When CsI (Pm-3m) is measured, the volume is 47.62 Å³/atom (diffraction). According to r2SCAN, B2 CsI has an atomic volume of 49 A^3/atom.
At the r2SCAN+rVV10 level, V2MoS6 (P3m1) shows an atomic volume of 18 A^3/atom.
At the r2SCAN level, TiSn2O4 (C2/m) shows an atomic volume of 16 A^3/atom.
At the r2SCAN level, Rb2CuVO4 (C2/m) shows an atomic volume of 19 A^3/atom.